First-principles data

Compound & Symmetry & Case & observed & Theory & Remark & Result \\
\hline
C$_{6}$H$_{4}$BrNO & P2$_{1}$ & at 1 GPa & - & r2SCAN+D3(BJ) & doubtful: two programs disagree under rVV10 & change in volume -7.918 % \\
CdP$_{2}$ (cadmium diphosphide) & R3m & - & CdP2 (Pna21): volume = 23.07 Å³/atom (diffraction) & r2SCAN+rVV10 & - & volume 21.6 Å³/atom \\
Fe$_{2}$NiB$_{2}$ & P4/mbm & - & - & LDA & doubtful & volume 8.0 Å³/atom \\
MgCd$_{3}$SSe$_{3}$ & P3m1 & -4.5% biaxial strain in the (0001) plane & - & HSE & - & calculated smallest direct gap 1.816 eV; energy relative to the unstrained cell 32.85 meV/atom; mean in-plane stress, positive in tension -4.280 GPa \\
double perovskite Ba$_{2}$YSbO$_{6}$ & - & - & - & HSE & - & calculated smallest direct gap 5.755 eV; median energy of the optical transitions 11.14 eV \\
NbMo$_{2}$CrN$_{2}$ & P4mm & - & - & HSE & doubtful & calculated band gap 0.00 eV \\
Ag$_{2}$BiSbO$_{4}$ & C2 & - & - & r2SCAN+D3(BJ) & - & hole mass (harmonic mean over directions) 1.878 m_e \\
LiLuCl$_{4}$ & I4$_{1}$/a & +2.4% biaxial strain in the (100) plane & - & r²SCAN & - & lattice constant c 13.26 Å; density 4.006 g/cm³; mean distance to the nearest neighbour 2.426 Å; shortest distance from Li to its first shell of neighbours 2.373 Å; longest distance from Li to its first shell of neighbours 2.392 Å; strain normal to the (100) plane -1.933 % \\
C$_{4}$H$_{8}$N$_{2}$O$_{4}$ & C2/m & - & - & vdW-DF & - & calculated band gap 2.81 eV \\
HgPb2Sn3Te5Se & Cm & - & - & GGA-PBEsol & - & density of states within about 0.4 eV of the Fermi level 0.297 states/eV per atom \\
SnSi$_{3}$O$_{8}$ & C2 & - & - & HSE & - & calculated band gap 5.66 eV \\
Cs$_{2}$K$_{2}$Mg$_{4}$Sb$_{3}$As & I4mm & - & - & HSE & - & calculated smallest direct gap 1.664 eV; hole mass (harmonic mean over directions) 0.518 m_e; shear modulus (Hill average) 12.26 GPa; Young's modulus (Hill average) 30.11 GPa; elastic constant C11 51.01 GPa; elastic constant C12 8.32 GPa \\
BN (boron nitride) & P-6m2 & +2% uniaxial strain along [1-100] & - & r2SCAN+rVV10 & - & energy relative to the unstrained cell 9.276 meV/atom; uniaxial stress, positive in tension 17.18 GPa \\
Ca$_{2}$Cu$_{5}$Al$_{2}$ & P4/mmm & - & - & PET-OMAD-S (machine-learned potential) & - & volume 16.9 Å³/atom \\
FeIr$_{4}$Zn$_{2}$Sn & P4/mmm & - & - & GGA-PBEsol & - & net magnetic moment 0.54 μB/atom \\
CuInTe2 & R3m & - & CuInTe2 (I-42d): longitudinal speed of sound = 3.52 km/s (at room temperature, by ultrasonic pulse-echo, on a polycrystal), transverse speed of sound = 1.85 km/s (at room temperature, by ultrasonic pulse-echo, on a polycrystal); CuInTe2 (chalcopyrite, I-42d): Young's modulus = 64 GPa (ultrasound); CuInTe2 (I-42d): Poisson's ratio = 0.313 & PET-MAD-S 1.6 (machine-learned potential) & - & shear modulus (Hill average) 18.03 GPa; Young's modulus (Hill average) 47.76 GPa; energy relative to the I-42d structure 43.58 meV/atom; Poisson's ratio (Hill average) 0.324; longitudinal speed of sound in a polycrystal 3.408 km/s; transverse speed of sound in a polycrystal 1.738 km/s \\